Calculated properties

According to LDA, rocksalt OZn (space group Fm-3m, #225) (under biaxial strain of -1% in the (001) plane) has a ΔE vs. the undeformed cell of 1.543 meV/atom and an average in-plane stress (tensile positive) of -2.740 GPa.

According to r²SCAN, Au4InBi (space group R3) has a volume per atom of 20.8 Å³/atom.

According to GGA-PBE, O8TiV2W (space group P2/m, #10) (at 2 GPa) has a DOS within ~0.4 eV of EF of 0.462 states/eV per atom, a near-EF spin polarization of 77.70 % and a maximum atom-resolved spin moment of 1.381 Bohr magnetons.

When HfO4Si (I41/amd) is measured, the formation enthalpy is -2050 kJ/mol (powder, 298 K, drop solution calorimetry). According to r²SCAN, HfO4Si (space group P2, #3) has a ΔEf of -3.28 eV atom⁻¹.

At the GGA-PBEsol level, Al3NPSb (space group Cm, #8) shows a volume per atom of 18.4 Å³/atom.

According to vdW-DF-cx, O2Th (space group Fm-3m, #225) (strained +1.8% in shear between [001] and [110]) has a ΔE vs. the undeformed cell of 1.139 meV/atom and a τ_shear of 1.408 GPa.

At the r²SCAN level, Cu3NbS2O2 (space group Cmm2) shows a ΔEf of -0.93 eV atom⁻¹.

According to rVV10, OPtSe (space group P3m1, #156) has a ρ of 10.17 g/cm^3, an average nearest-neighbour interatomic distance of 2.326 Å, a unit-cell parameter a of 3.519 Å, a c of 4.413 Å and an average of the 6 shortest interatomic distances from the Se site of 2.663 Å.

At the GGA-PBE level, CoNi2WO6 (space group R3) (at 4 GPa) shows a relative volume change of -2.405 %.

At the AM05 level, WMo3Se5Te3 (space group P3m1) shows a harmonic mean of the directional hole effective masses of 1.297 mₑ.

At the SCAN level, VW3MoC4N (space group Cm) (+0.75% uniaxial strain along [100]) shows a DOS within ~0.2 eV of EF of 0.150 states/eV per atom.

According to PET-MAD-S 1.6 (machine-learned potential), MgSO4 (space group Cmcm) (-1.5% uniaxial strain along [010]) has a ΔE vs. the undeformed cell of 0.932 meV/atom and a tension-positive uniaxial stress of -1.810 GPa.

At the GGA-PBE level, CuNiPdSn (space group F-43m, #216) shows a ρ of 9.759 g/cm^3, an average nearest-neighbour interatomic distance of 2.677 Å, a unit-cell parameter a of 6.183 Å and an average of the 8 shortest interatomic distances from the Sn site of 2.677 Å.

At the PET-MAD-S 1.6 (machine-learned potential) level, O4RuW (space group Cmmm, #65) (under biaxial strain of -1.2% in the (001) plane) shows a ΔE vs. the undeformed cell of 3.281 meV/atom and an average in-plane stress (tensile positive) of -3.755 GPa.

At the SevenNet-l3i5 (machine-learned potential) level, Ba2O6PbTi (space group P4/mmm, #123) shows an elastic modulus C44 of 73.16 GPa, a polycrystalline Poisson's ratio ν (Hill average) of 0.237, a longitudinal sound speed in the polycrystalline material of 5.619 km/s, a shear sound speed (polycrystalline) of 3.301 km/s and a θD from elastic constants of 443.8 K.

According to r²SCAN, O6ScSr3V (space group C2/c, #15) has a net spin moment of 0.18 μB per atom.